[PET-OMat-S (machine-learned potential)] ordered Ba₀.₅Ca₀.₅Mn₂As₂ (Pm), under biaxial strain of -1% in the (001) plane: volume = 20.0 Å³ per atom
[r²SCAN] HfMoSiC3 (P3m1): formation energy = -0.01 eV per atom
[GGA-PBEsol] In3 O1 (P6₃22): formation energy = -0.41 eV per atom
[HSE12] Al1 Ga1 Te3 (Cmc2₁): onset of strong absorption (10 per μm) = 2.678 eV, reflectance at 589 nm = 31.16 %, refractive index at 589 nm = 3.518, extinction coefficient at 589 nm = 0.175, refractive index at 193 nm = 1.979, extinction coefficient at 193 nm = 2.820
[r²SCAN] Bi1 S3 Sc4 (I4/mmm), +2% [110] uniaxial strain, lateral dimensions fixed: mean distance to the nearest neighbour = 2.643 Å, shortest distance from Bi to its first shell of neighbours = 2.769 Å, longest distance from Bi to its first shell of neighbours = 2.909 Å
[r2SCAN+D3(BJ)] F5 I1 (Cmc2₁), under 1 GPa pressure: volume = 14.8 Å³ per atom; vs experiment: F5 I1 (C2/c) at ambient pressure: volume = 15.91 Å³/atom (diffraction)
[HSE] Cu1 Si1 Ta1 (P6₃/mmc): formation energy = -0.24 eV per atom
[HSE] Zr5Zn4Al (P4/mmm) (remark: doubtful: it relaxed to a cell whose proportions differ from the given one's by over 8%): formation energy = -0.32 eV per atom
[PET-OMat-S (machine-learned potential)] Au1 Mg4 Rh1 (Cmmm): shear modulus (Hill average) = 20.60 GPa, Young's modulus (Hill average) = 55.58 GPa, Poisson's ratio (Hill average) = 0.349, longitudinal speed of sound in a polycrystal = 3.829 km/s, transverse speed of sound in a polycrystal = 1.844 km/s, elastic Debye temperature = 234.9 K
[r2SCAN+rVV10] C19Cr2Fe3O19Sb2 (P-1) (remark: doubtful): hole mass (harmonic mean over directions) = 4.055 m_e
[r²SCAN] Ge1 O4 Ti1 (P2₁/c): lattice constant a = 5.382 Å, lattice constant b = 4.495 Å, lattice constant c = 5.356 Å, density = 5.154 g/cm³, mean distance to the nearest neighbour = 1.898 Å, β of the conventional cell = 113.4 °
[r2SCANh] ordered Sr₀.₅Ca₀.₅O (R3̄m), under biaxial strain of +2% in the (0001) plane: calculated band gap = 4.68 eV